Simulation summary

G0W0 from r2SCAN predicts that perovskite neodymium gallate (start: r²SCAN) (remark: 4f levels left out) has a min. Eg^dir (G0W0, r2SCAN start) of 6.15 eV and a minimum direct gap minus fundamental gap from G0W0 on top of r2SCAN of 0.11 eV. Measurements on NdGaO3 (Pnma) find a smallest direct gap of 6.29 eV (generalized ellipsometry). G0W0 from r2SCAN predicts that zinc-blende Ge₀.₅Si₀.₅ in F-43m (start: r²SCAN) has a min. Eg^dir (G0W0, r2SCAN start) of 2.61 eV and a minimum direct gap minus fundamental gap from G0W0 on top of r2SCAN of 1.35 eV. G0W0 from r2SCAN gives Cd2V2O7 in C2/m a min. Eg^dir (G0W0, r2SCAN start) of 4.61 eV and a minimum direct gap minus fundamental gap from G0W0 on top of r2SCAN of 0.26 eV. G0W0 from r2SCAN gives Sr₃Ge₂Sb₄ in P2₁/c (start: r²SCAN) a min. Eg^dir (G0W0, r2SCAN start) of 1.10 eV and a minimum direct gap minus fundamental gap from G0W0 on top of r2SCAN of 0.04 eV. G0W0 from r2SCAN gives sodium scandium tin sulfide (Na₂Sc₂SnS₆) in C2/m (start: r²SCAN) a min. Eg^dir (G0W0, r2SCAN start) of 3.13 eV and a minimum direct gap minus fundamental gap from G0W0 on top of r2SCAN of 0.40 eV. G0W0 from r2SCAN predicts that defect chalcopyrite cadmium aluminum selenide in I-4 has a min. Eg^dir (G0W0, r2SCAN start) of 3.71 eV and a minimum direct gap minus fundamental gap from G0W0 on top of r2SCAN of 0.00 eV. In experiments on it, the band gap is 3.07 eV (single crystal, 85 K, transmittance and reflectance). G0W0 from r2SCAN predicts that RhTaO4 in I41md (start: r²SCAN) has a min. Eg^dir (G0W0, r2SCAN start) of 2.28 eV and a minimum direct gap minus fundamental gap from G0W0 on top of r2SCAN of 0.03 eV. G0W0 from r2SCAN gives Hf₂N₂Te in C2/c (start: r²SCAN) a min. Eg^dir (G0W0, r2SCAN start) of 2.47 eV and a minimum direct gap minus fundamental gap from G0W0 on top of r2SCAN of 0.14 eV.